When Ba2PbZrO6 in R32 is calculated with r²SCAN, the volume is 15 Å³ per atom.
We ran r2SCAN+rVV10 on ReSc3C4 in Immm, orthorhombic and found that its volume is 12 Å³ per atom.
We ran r²SCAN on BiPbNaF6 in P3, trigonal and found that its volume is 14 Å³ per atom.
When NdPt6B2 in P6/mmm is calculated with r2SCAN+rVV10, the volume is 17 Å³ per atom.
When Cs3H2F in P4/mmm, tetragonal is calculated with r2SCAN+rVV10, the volume is 25 Å³ per atom.
We ran r2SCAN+U on MnCl3 in Cc, monoclinic and found that its volume is 24 Å³ per atom.
We ran r²SCAN on PbBr2O4 in Fddd and found that its volume is 17 Å³ per atom.
When YLaAs4 in Cc, monoclinic is calculated with r2SCAN+rVV10, the volume is 24 Å³ per atom.
We ran r2SCAN+rVV10 on HgSrNa2Sb2 in Pmn21, orthorhombic and found that its volume is 29 Å³ per atom.
When Ga8CoY2 in P4/mmm, tetragonal is calculated with r²SCAN, the volume is 18 Å³ per atom.
We ran r²SCAN on PbInRh3S2 in R-3m, rhombohedral and found that its volume is 18 Å³ per atom.
We ran HSE06+D3 on AgHgNO3 in Cm and found that its volume is 15 Å³ per atom.
When Ni2HfSc2Ge3 in Cmcm, orthorhombic is calculated with r²SCAN, the volume is 16 Å³ per atom.
When Tl2SiF6 in P-3m1, trigonal is calculated with r2SCAN+rVV10, the volume is 15 Å³ per atom.
We ran r2SCAN+rVV10 on PbBa2Sb2 in Immm, orthorhombic and found that its volume is 37 Å³ per atom.
When LiCaN in Pnma is calculated with HSE06+D3, the volume is 13 Å³ per atom.
When Cu3PSe4 in Pmn21, orthorhombic is calculated with r²SCAN, the volume is 20 Å³ per atom. Experiment gives it a volume of 20.45 Å³/atom (diffraction).
We ran r2SCAN+rVV10 on ZrSF in Pmmn, orthorhombic and found that its volume is 19 Å³ per atom.
We ran GGA-PBEsol on Li4MoPdSi2 in P-4m2 and found that its volume is 14 Å³ per atom.
We ran HSE06 on Li8SiO6 in Cm, monoclinic and found that its volume is 9 Å³ per atom. In experiments on Li8SiO6 (P63cm), the volume is 9.03 Å³/atom (diffraction).
When TiO(SO4) in P4/n is calculated with r2SCAN+rVV10, the volume is 11 Å³ per atom. Experiment gives TiO(SO4) (Pnma) a volume of 12.95 Å³/atom (298 K, diffraction).
We ran r²SCAN on thenardite-type Ag2SO4 and found that its volume is 14 Å³ per atom. In the lab, it shows a volume of 13.40 Å³/atom (diffraction).
When Ir2ThB2C in I4/mmm, tetragonal is calculated with r²SCAN, the volume is 13 Å³ per atom.
When TiZrS6 in Pm, monoclinic is calculated with r2SCAN+rVV10, the volume is 20 Å³ per atom.